First-principles data

Formula, Symmetry, Case, Method, Remark, Result, expt.
LiCuZnHfS4, P222, -1% uniaxial strain along [010], r²SCAN0, -, computed minimum direct energy gap 3.590 eV, -
MgCdTe₂, No. 115, -, PBEsol+D3(BJ), -, computed minimum direct energy gap 1.656 eV, -
Ag₂HfS₂Se, No. 12, +2% uniaxial strain along [010], DFT (PBEsol), -, computed minimum direct energy gap 1.083 eV, -
Mg3Si2GeP6, C2, -, r²SCANh, -, computed minimum direct energy gap 1.384 eV, -
Mg₂Pb₂Zn₃S₇, No. 8, -, GW (G0W0 from r²SCAN), -, computed minimum direct energy gap 2.643 eV, -
ZrSn₅N₈, No. 166, -, hybrid DFT (HSE06), -, computed minimum direct energy gap 1.772 eV, -
La₅AgS₈, No. 82, -, hybrid DFT (HSE06), -, computed minimum direct energy gap 2.824 eV; hole conductivity effective mass (directional harmonic mean) 1.140 m₀, -
GeSiO₄, No. 65, on the lattice of SnSiO4, B1WC, -, computed minimum direct energy gap 2.930 eV, -
Li₃ClI₂, No. 44, -, evGW@r²SCAN, -, computed minimum direct energy gap 7.294 eV, -
SnPb₃SSe₃, No. 107, -, hybrid DFT (HSE06), -, computed minimum direct energy gap 0.165 eV; median optical transition energy 2.836 eV, -
Rb₄Mg₂SnSi, No. 38, on the lattice of Cs4Mg2SnSi, GW (G0W0 from r²SCAN), -, computed minimum direct energy gap 0.608 eV, -
ZnSe, -, +3.6% shear strain between [110] and [001], WC, -, computed minimum direct energy gap 1.204 eV, "unstrained ZnSe (zincblende, F-43m): band gap 2.67 eV"
WTe₂, No. 187, -, rev-vdW-DF2+SOC, -, computed minimum direct energy gap 0.702 eV, -
Ti4S2Te3Se3, Pm, -, HISS, -, computed minimum direct energy gap 0.781 eV, -
Ba₂Ca₂AsBiS, No. 107, -, SOGGA, -, computed minimum direct energy gap 0.328 eV, -
Ag₃AsO₄, No. 161, +0.5% uniaxial strain along [11-20], optPBE-vdW, doubtful: the gap is so narrow that the bands may be crossed or inverted, computed minimum direct energy gap 0.255 eV, "unstrained Ag3AsO4 (P-43n): band gap 1.55 eV (powder, diffuse reflectance)"